DFT results

CsKAgSb [P21/m], -3.6% biaxial strain in the (001) plane, other dimensions held / MACE-MPA-0 (machine-learned potential) / min. optical phonon freq. at Γ (imag. as negative): 35.54 cm⁻¹
Sr3Al2As4 [C2/c], at 1 GPa / r²SCAN / longest center-to-vertex distance in the Sr coordination polyhedron: 3.966 angstrom / change in cell volume: -1.943 %
Zr4P2Se3S [Pm], -1.5% uniaxial strain parallel to [100] / r2SCAN+D3(BJ) / longest center-to-vertex distance in the P coordination polyhedron: 2.646 angstrom / avg. transverse strain εT: 0.340 %
Hf3ZrZn2N2 [Cm] / BEEF-vdW (remark: doubtful: it includes the strain energy of another functional's geometry) / mixing energy relative to Hf2ZnN and Zr2ZnN in the R-3m structure: -0.855 meV per atom
KTaO3 [Pm-3m] / v2-sregTM / computed band gap Eg: 2.3 eV; vs experimental value: band gap 3.5 eV (powder, diffuse reflectance)
MgRhCu2 [I-4m2] / GGA-PBEsol / bulk elastic modulus: 143 GPa
GeSi2N4 [Fd-3m], at 7.5 GPa / HSE06+BSE / refractive index n at 589 nm with electron-hole interaction: 2.309
MgZnPb2As4 [I-4] / PBEsol+D3(BJ) (remark: without LO-TO splitting) / ω_max(Γ): 326 cm⁻¹
V2CuAl [P4/mmm] / RPA@r2SCAN / formation energy per atom: -0.1 eV/atom
SrVZnF6 [P312] / MACE-MPA-0+D3(BJ) (machine-learned potential) / VRH shear modulus G: 25.50 GPa / Young's modulus (Voigt–Reuss–Hill average): 68.43 GPa / C11: 110.1 GPa / C12: 62.91 GPa / C13: 59.10 GPa / C33: 79.49 GPa
Ta3Si2 [P4/mbm] / HSE / average volume per atom: 16 Å3/atom
Au2Al2SSe3 [C2] / GGA-PBEsol / formation energy per atom: -0.5 eV/atom